Compound & Space group & Case & Method & Remark & Highest phonon wavenumber at q = 0 (without LO–TO splitting) [1/cm] & experimental value \\
\hline
cubic CoMn$_{7}$ & Fm$\bar{3}$m & - & SevenNet-0 (machine-learned potential) & not the ground state; without LO-TO splitting & 263 & - \\
monoclinic C$_{16}$H$_{6}$N$_{4}$O$_{4}$ & P2$_{1}$ & at 4.5 GPa & rVV10 & doubtful: the cell isn't fully relaxed; without LO-TO splitting & 3274 & - \\
trigonal CaZrSO$_{6}$ & P312 & - & BEEF-vdW & without LO-TO splitting & 713 & - \\
orthorhombic C$_{6}$H$_{9}$FO$_{4}$ & P2$_{1}$2$_{1}$2$_{1}$ & at 6 GPa & r2SCAN+D3(BJ) & without LO-TO splitting & 3353 & - \\
monoclinic Ni$_{4}$Pd$_{3}$In$_{3}$ & P2/m & - & MACE-MPA-0 (machine-learned potential) & without LO-TO splitting & 220 & - \\
tetragonal Ti$_{2}$WAl$_{2}$ & P4/mbm & - & PBEsol & without LO-TO splitting & 494 & - \\
tetragonal AlVTa$_{2}$O$_{8}$ & I$\bar{4}$ & - & SevenNet-l3i5 (machine-learned potential) & without LO-TO splitting & 751 & - \\
La3Al4Ge2 & C2/m & - & HSE06 & without LO-TO splitting & 432 & - \\
Ta5WMo4 & P4/mmm & - & HSE06 & without LO-TO splitting & 245 & - \\
triclinic Cd$_{4}$ZnHgS$_{6}$ & P1 & - & Stillinger-Weber (force field) & without LO-TO splitting & 419 & - \\
Ga4Al3P6As & R3m & - & PET-OMat-S (machine-learned potential) & without LO-TO splitting & 447 & - \\
tetragonal HfPdAu & I4mm & - & PET-OMat-S (machine-learned potential) & without LO-TO splitting & 165 & - \\
hexagonal NaGaAsH & P6$_{3}$mc & - & MACE-MPA-0 (machine-learned potential) & without LO-TO splitting & 1499 & - \\
Si & C2/m & +3.6% biaxial strain in the (010) plane, other dimensions held & PET-MAD-S 1.6 (machine-learned potential) & without LO-TO splitting & 490 & unstrained Si (Fd-3m): highest zone-centre phonon = 521 cm⁻¹ (at room temperature, by Raman spectroscopy) \\
CaCoZn3 & Pm-3m & - & SevenNet-l3i5 (machine-learned potential) & without LO-TO splitting & 346 & - \\
trigonal Rb$_{2}$NaTa$_{3}$S$_{9}$ & P$\bar{3}$m1 & - & SevenNet-0 (machine-learned potential) & without LO-TO splitting & 375 & - \\
tetragonal SrRhHgGa$_{2}$ & P4/mmm & - & SevenNet-0 (machine-learned potential) & without LO-TO splitting & 284 & - \\
FeCo10Ni & Pmm2 & - & EAM (force field) & without LO-TO splitting & 317 & - \\
wurtzite CdS & P6$_{3}$mc & (10$\bar{1}$0) plane strained biaxially by -1% & PBEsol & without LO-TO splitting & 300 & CdS (F-43m): highest zone-centre phonon = 246 cm⁻¹ (film, 4.1 nm, 100 K, in situ resonant Raman) \\
monoclinic C$_{8}$H$_{2}$Br$_{4}$O$_{4}$ & C2/m & - & rVV10 & without LO-TO splitting & 2847 & - \\
L10 NiFe & P4/mmm & - & CHGNet 0.3.0 (machine-learned potential) & without LO-TO splitting & 155 & - \\
Hf2Rh6C & Fm-3m & - & r2SCAN & without LO-TO splitting & 576 & - \\
trigonal Pb$_{2}$BeCd$_{3}$Se$_{6}$ & P3m1 & - & PET-MAD-S 1.6 (machine-learned potential) & without LO-TO splitting & 469 & - \\
RbGaBiH & P3m1 & - & PBEsol & without LO-TO splitting & 1527 & - \\